Computed values

LaAuAs (P63/mmc, #194) by r2SCAN → calculated band gap including spin-orbit coupling 0.00 eV
ZnCr3(SO4)6 (R3) by HSE06 → calculated VBM–CBM gap 0.8 eV
CaLa2Pd3 (P4/mmm, #123) by r2SCAN → magnitude of e²qQ/h at the La site 11.8 MHz, maximum lanthanum nuclear quadrupole resonance (NQR) frequency 2.53 MHz
ScWMoO6 (P-31c) by r²SCAN+U → principal EFG component Vzz at the Mo site 1.12 ×10²¹ V/m², Mo quadrupolar asymmetry parameter ηQ 0.00, magnitude of e²qQ/h at the Mo site 0.595 MHz, maximum molybdenum nuclear quadrupole resonance (NQR) frequency 0.178 MHz, principal EFG component Vzz at the O site 4.00 ×10²¹ V/m², O quadrupolar asymmetry parameter ηQ 0.65
Pd9BiSb2 (P4/mmm, #123) by r2SCAN → density of states at the Fermi level 0.90 per eV per atom
VMo2Rh3 (Cmmm) by r2SCAN → closest Mo–Rh contact distance 2.68 Å, closest V–Rh contact distance 2.68 Å, closest Mo–Mo contact distance 2.72 Å
Ba4Y2Fe2O11 (Pmc21, #26) by r²SCAN+U shifted to the HSE06 gap → refractive index for 589 nm light polarised parallel to the a-axis 2.38, n (E ∥ b, λ = 589 nm) 2.23, refractive index nc at 589 nm 2.37
AcPdBr (P-3m1) by r²SCAN + spin-orbit coupling → valence-band spin splitting 0.00 meV, spin-splitting coefficient αVB 0.00 eV Å, spin splitting of the conduction band 0.00 meV, spin-splitting coefficient αCB 0.00 eV Å
CaLa4Te5 (I4/mmm, #139) by r²SCAN+rVV10 → enthalpy of formation -1.8 eV atom⁻¹
B2 TmMg (Pm-3m, #221) by r2SCAN → cell volume per atom 26 Å³ per atom [expt.: volume 26.35 Å³/atom (diffraction)]
antiferroelectric NaCN (Pmmn) by r2SCAN → closest C–N contact distance 1.17 Å, closest Na–N contact distance 2.48 Å
Co2NiSi (I-4m2, #119) by r2SCAN → unscreened Drude plasma frequency ħω_p 5.50 eV, smallest principal value of unscreened ħω_p 5.20 eV, energy of the lowest-lying plasmon 19.82 eV, −Re(ε)/Im(ε) at a wavelength of 633 nm 0.01, solar-weighted absorptance of an optically thick sample 38 %, daylight transmittance of a 10 nm film 17 %
Sr2AgGa4Ge3 (P-4m2, #115) by r2SCAN → 400–700 nm absorption cross section per volume of a sphere in water in the small-particle limit 13 μm²/μm³, 700–1350 nm absorption cross section per volume of a sphere in water in the small-particle limit 4.3 μm²/μm³
Y6Ag2Al (Immm, #71) by r2SCAN → magnetic polarization J 0.018 T, spin polarisation at the Fermi level -2 %
HfTaMoRh (F-43m, #216) by r2SCAN → single-crystal elastic constant C11 402 GPa, single-crystal elastic constant C12 125 GPa, single-crystal elastic constant C44 81.5 GPa
NiAs-type zirconium monotelluride (P63/mmc, #194) by r2SCAN → reflectivity at 450 nm 47 %, reflectivity at 550 nm 50 %, reflectivity at 633 nm 51 %, reflectivity at 650 nm 52 %